compound	space group	case	theory	remark	result	measured
ordered NaSn0.5Ge0.5I3	R3	-	EV93	doubtful	orientationally averaged electronic relative permittivity εr,∞ 6.388; static refractive index n(0) averaged over directions 2.527	-
NaNb3O8	C2/c	-	DFT-r2SCAN	-	orientationally averaged electronic relative permittivity εr,∞ 4.978; static refractive index n(0) averaged over directions 2.231	-
ordered Mg0.4Cd0.6S0.4Se0.6	R3m	constrained to the Mg2Zn3S2Se3 lattice	DFT-PBEsol	doubtful	orientationally averaged electronic relative permittivity εr,∞ 5.964; static refractive index n(0) averaged over directions 2.442	-
Rb2PdF2I2	Pmm2	-	DFT-r2SCAN	doubtful	orientationally averaged electronic relative permittivity εr,∞ 3.194; static refractive index n(0) averaged over directions 1.787	-
ScAgSe2	R3m	+1.5% uniaxial strain along [0001]	DFT-PBEsol	doubtful	orientationally averaged electronic relative permittivity εr,∞ 10.56; static refractive index n(0) averaged over directions 3.249	-
alpha-ZnP2	P43212	-2.25% uniaxial strain along [001]	EV93	-	orientationally averaged electronic relative permittivity εr,∞ 8.940; static refractive index n(0) averaged over directions 2.990	unstrained ZnP2 (P41212): refractive index = 3.28 (single crystal, at 632.8 nm, in the basal plane, 293 K)
Cs3Rb2AgSb2	R-3m	-	N12	doubtful	orientationally averaged electronic relative permittivity εr,∞ 7.624; static refractive index n(0) averaged over directions 2.761	-
ordered K0.5Na0.5CaClBr2	Amm2	-	DFT-PBEsol	-	orientationally averaged electronic relative permittivity εr,∞ 3.100; static refractive index n(0) averaged over directions 1.761	-
CuAlGaS3Br	Cm	under +4.5% shear between [001] and [010]	r²SCAN+D3(BJ)	-	orientationally averaged electronic relative permittivity εr,∞ 5.385; static refractive index n(0) averaged over directions 2.321	-
ordered Cs2PtSTe0.5Se0.5	Cm	at p = 2 GPa	DFT-PBEsol	doubtful	orientationally averaged electronic relative permittivity εr,∞ 6.718; static refractive index n(0) averaged over directions 2.592	-
K2SnCl2I4	C2/m	-	DFT-PBEsol	doubtful	orientationally averaged electronic relative permittivity εr,∞ 4.253; static refractive index n(0) averaged over directions 2.062	-
ringwoodite (Mg2SiO4)	-	-	DFT-r2SCAN	-	orientationally averaged electronic relative permittivity εr,∞ 2.901; static refractive index n(0) averaged over directions 1.703; Δn (ne − no) 0.000	Mg2SiO4 (forsterite, Pnma): refractive index = 1.7, size of the birefringence = 0.035 (at 589 nm)
Ba4H4At3Cl	I4mm	-	DFT-r2SCAN	-	orientationally averaged electronic relative permittivity εr,∞ 4.153; static refractive index n(0) averaged over directions 2.038; Δn (ne − no) -0.009	-
Na2SeO4	I-42m	-	AM05	-	orientationally averaged electronic relative permittivity εr,∞ 2.120; static refractive index n(0) averaged over directions 1.456; Δn (ne − no) 0.004	Na2SeO4 (Fddd): refractive index = 1.534 (powder, at 589 nm, greatest principal value, grain immersion)
Hg2Te2SeS3	Cm	-	HLE16	doubtful	orientationally averaged electronic relative permittivity εr,∞ 10.35; static refractive index n(0) averaged over directions 3.217	-
Bi2Te3	R-3c	-	r²SCAN+D4	doubtful	orientationally averaged electronic relative permittivity εr,∞ 22.12; static refractive index n(0) averaged over directions 4.704	Bi2Te3 (R-3m): electronic permittivity = 85 (single crystal, in the basal plane, infrared optics), refractive index = 9.2
Cs2SrCl4	I4/mmm	constrained to the Cs2CaCl4 lattice	HLE16	-	orientationally averaged electronic relative permittivity εr,∞ 2.156; static refractive index n(0) averaged over directions 1.468; Δn (ne − no) 0.010	-
LaTe2	C2/m	uniaxial ε_[100] = +1.5%, ε⊥ = 0	DFT-r2SCAN	doubtful	orientationally averaged electronic relative permittivity εr,∞ 10.66; static refractive index n(0) averaged over directions 3.265	-
wurtzite GaP	-	(11-20)-plane biaxial strain: +0.5%	r²SCAN+D3(BJ)-ATM	-	orientationally averaged electronic relative permittivity εr,∞ 9.238; static refractive index n(0) averaged over directions 3.039	unstrained GaP (F-43m): refractive index = 3.31 (typical value); unstrained GaP (cubic, F-43m): electronic permittivity = 9.11
Rb2NaAgTiSe4	C222	-	r²SCAN+D3(BJ)	-	orientationally averaged electronic relative permittivity εr,∞ 4.285; static refractive index n(0) averaged over directions 2.070	-
LiBrF4	I-4	-	DFT-PBEsol	-	orientationally averaged electronic relative permittivity εr,∞ 2.244; static refractive index n(0) averaged over directions 1.498; Δn (ne − no) -0.259	-
NaAgLi2ZrO4	Cm	-	DFT-PBEsol	-	orientationally averaged electronic relative permittivity εr,∞ 4.225; static refractive index n(0) averaged over directions 2.055	-
Sr2LaYAg2Se6	Cm	constrained to the Sr2YLuAg2Se6 lattice	DFT-r2SCAN	doubtful	orientationally averaged electronic relative permittivity εr,∞ 6.913; static refractive index n(0) averaged over directions 2.629	-
BaSr2Al2MoO9	P-3m1	-	DFT-PBEsol	-	orientationally averaged electronic relative permittivity εr,∞ 5.150; static refractive index n(0) averaged over directions 2.269	-